{"compound": "AsB₆Ga", "space_group": "C2", "system": "neutral boron monovacancy (site 3 of 12), 32-atom cell, from the pure elements", "method": "DFT-PBE", "formation energy E_f [eV]": 2.04}
{"compound": "AlIr₃", "space_group": "Pm-3m", "system": "neutral aluminum-on-iridium antisite, 32-atom cell, Ir-rich", "method": "DFT-r2SCAN", "formation energy E_f [eV]": 0.42}
{"compound": "Al₃As₂Sb", "space_group": "P3m1", "system": "neutral aluminum monovacancy (next to 4 As), 24-atom cell", "method": "DFT (LDA)", "calculated largest spacing between adjacent energy levels near the Fermi level [eV]": 0.909, "calculated gap between the highest occupied and lowest unoccupied levels [eV]": 0.000}
{"compound": "(111) L12 FePd₃ surface", "system": "4.4 Å film", "method": "DFT-PBEsol", "surface formation energy [J m-2]": 1.74}
{"compound": "(101) CsMn₂P₂ surface", "space_group": "I4/mmm", "system": "3.7 Å film", "method": "DFT (LDA)", "magnetization M [μ_B/atom]": 1.28}
{"compound": "(001) Al₄GeO₈ surface", "space_group": "C2/m", "system": "22.8 Å film", "method": "HSE06@PBE", "electron affinity (EA) [eV]": 3.90}
{"compound": "S₂W", "system": "bromine on the sulfur site in a sheet, 1 in 24", "method": "DFT-PBEsol", "remark": "doubtful", "substitution energy [eV]": 2.02}
{"compound": "As4Se3S3", "system": "sheet", "method": "DFT-r2SCAN", "remark": "doubtful", "valence band maximum below the vacuum level [eV]": 5.88}
{"compound": "Pb2Sn2SeS5", "system": "sheet", "method": "DFT (LDA)", "remark": "doubtful", "vacuum work function [eV]": 6.29}
{"compound": "MoWV2O8", "space_group": "P1", "method": "DFT-PBEsol", "remark": "doubtful: this method may have relaxed the cell to another structure than the given one", "cell volume per atom [Å³ per atom]": 10.3}
{"compound": "ClI₅Y₆", "system": "two-dimensional (2D) nanosheet", "method": "DFT-HSE06", "calculated bandgap [eV]": 0.00}
{"compound": "Gd2O2Se", "space_group": "P-3m1", "system": "(10-11) surface, 9.0 Å film", "method": "DFT-PBEsol", "average nearest-neighbor distance ⟨dNN⟩ [Å]": 2.317, "distance between the top and bottom atomic planes of the slab [Å]": 7.709, "smallest interatomic separation [Å]": 2.095}
{"compound": "As₄Eu₃P₂Zn₆", "space_group": "C2/m", "method": "MACE-MPA-0 (machine-learned potential)", "bulk modulus K [GPa]": 61}
{"compound": "PbSe₂Zn", "space_group": "R3m", "system": "two-dimensional (2D) nanosheet, 1 layer", "method": "PET-MAD-S 1.6+D3(BJ) (machine-learned potential)", "cleaving energy [J m-2]": 0.28}
{"compound": "C₂GeSi", "space_group": "P-4m2", "system": "neutral carbon monovacancy (next to 4 Ge), 32-atom cell, from the pure elements", "method": "PET-OMat-S (machine-learned potential)", "formation energy E_f [eV]": 1.67}
{"compound": "MoTe₂", "system": "antimony on the tellurium site in a sheet, 1 in 24", "method": "DFT-PBEsol", "remark": "doubtful", "vacuum work function [eV]": 4.90}
{"compound": "F₂H₄N₂Sn", "space_group": "C2/m", "method": "r2SCAN+D3(BJ)", "average electron effective mass [m_e]": 0.41}
{"compound": "Ge3Si3N8", "space_group": "P-6", "system": "neutral Ge interstitial, 28-atom cell", "method": "HSE06@PBE", "calculated largest spacing between adjacent energy levels near the Fermi level [eV]": 3.278, "calculated gap between the highest occupied and lowest unoccupied levels [eV]": 0.870}
{"compound": "(11-20) BaHfN₂ surface", "space_group": "R3m", "system": "9.1 Å film", "method": "optB88-vdW", "surface formation energy [J m-2]": 0.95}
{"compound": "Al₂NP", "space_group": "P3m1", "method": "DFT-PBE", "formation energy per atom [eV atom⁻¹]": -0.67}
{"compound": "CaMg₂O₁₂S₃", "space_group": "P6₃/m", "method": "LAK", "calculated bandgap [eV]": 6.43}
{"compound": "TaP", "space_group": "I41md", "method": "DFT-r2SCAN", "unit cell dimension a [Å]": 3.320, "experimental value": "a = 3.317, c = 11.33 Å"}
{"compound": "(100) Pt₂Si surface", "space_group": "I4/mmm", "system": "9.9 Å film", "method": "DFT-PBEsol", "remark": "doubtful: it includes the strain energy of another functional's geometry", "surface formation energy [J m-2]": 1.85}
{"compound": "(001) SeTi surface", "space_group": "Pnma", "system": "12.3 Å film", "method": "PET-OMat-S (machine-learned potential)", "surface formation energy [J m-2]": 0.86}
{"compound": "(11-20) BiNaS₂ surface", "space_group": "R-3m", "system": "16.3 Å film", "method": "PBE+D3(BJ)", "calculated smallest valence-to-conduction band gap at the same k-point [eV]": 1.626, "experimental value": "BiNaS2 (alloy, Fm-3m): band gap 1.4 eV (nanostructure, optical absorption)"}
{"compound": "GeSi₉", "space_group": "R3m", "system": "gallium on the silicon site (site 5 of 9), 1 in 36", "method": "DFT-r2SCAN", "substitution energy [eV]": 0.68}
{"compound": "SSe₂Te₃Zn₆", "space_group": "P31m", "method": "PET-MAD-S 1.6 (machine-learned potential)", "cell volume per atom [Å³ per atom]": 25.0}
{"compound": "Pd6ZnPb", "space_group": "P4/mmm", "system": "Cd substituting for Pb, 1 in 4", "method": "DFT-r2SCAN", "unit cell dimension a [Å]": 5.674, "unit-cell parameter c [Å]": 3.896, "⟨dNN⟩ (dopant site, 12-fold coordination) [Å]": 2.829, "lattice volume change on a per-atom basis [%]": -0.836}
{"compound": "(11-20) Cd₂SSe surface", "space_group": "P3m1", "system": "4.3 Å film", "method": "DFT-PBEsol", "remark": "doubtful: it includes the strain energy of another functional's geometry", "surface formation energy [J m-2]": 0.30}
{"compound": "(010) BrIn surface", "space_group": "Cmcm", "system": "12.1 Å film", "method": "DFT-PBEsol", "surface formation energy [J m-2]": 0.13}
{"compound": "(11-20) CuTa surface", "space_group": "R-3m", "system": "6.9 Å film", "method": "DFT-PBEsol", "vacuum work function [eV]": 3.78}
{"compound": "(110) body-centered cubic Ta surface", "system": "11.6 Å film", "method": "DFT-PBE", "electronic density of states near the Fermi level (within about 0.2 eV) [states/eV per atom]": 1.348}